First-principles data

α-quartz SiO2 (P3_221); DFT (PBEsol); volume: 12.9 Å^3/atom; vs measured: volume = 12.57 Å³/atom (diffraction)
In5P3Bi2 (I-4m2); DFT (PBEsol); volume: 29.9 Å^3/atom
AlIn3N2P2 (Cm); DFT (PBE); volume: 19.1 Å^3/atom
HgIrO3 (Cmcm); DFT (PBE); volume: 13.5 Å^3/atom
Mg2LiNi3In2 (P-4m2); DFT (PBEsol); volume: 14.7 Å^3/atom
Nb2Cr2CN (P4mm); MACE-MPA-0 (machine-learned potential); volume: 11.5 Å^3/atom
Li3NbTe4 (P-43m); PET-OMAD-S (machine-learned potential); volume: 34.1 Å^3/atom
Cu4Zr3Pd (Im-3m); DFT (PBEsol); volume: 15.8 Å^3/atom
Te3CrO12 (Pmm2); DFT (PBE) (remark: doubtful); volume: 13.7 Å^3/atom
NbW2CN2 (P-6m2); DFT (LDA); volume: 10.2 Å^3/atom
Ni3PtPd2Au2 (Fmm2); EAM (force field); volume: 14.0 Å^3/atom
Co3Ni3Sn4Te2S2 (Cm); DFT (r2SCAN); volume: 17.3 Å^3/atom
β-Y2Si2O7 (C2/m); MACE-MPA-0+D3(BJ) (machine-learned potential); volume: 13.2 Å^3/atom; vs measured: volume = 12.91 Å³/atom (100 K, diffraction)
wurtzite CdS (P6_3mc); DFT (LDA); volume: 24.4 Å^3/atom; vs measured: volume = 25.12 Å³/atom (diffraction)
TiSn2S3Se3 (R3); SevenNet-0+D3(BJ) (machine-learned potential); volume: 21.9 Å^3/atom
InGaS3 (R3c); DFT (PBEsol); volume: 19.9 Å^3/atom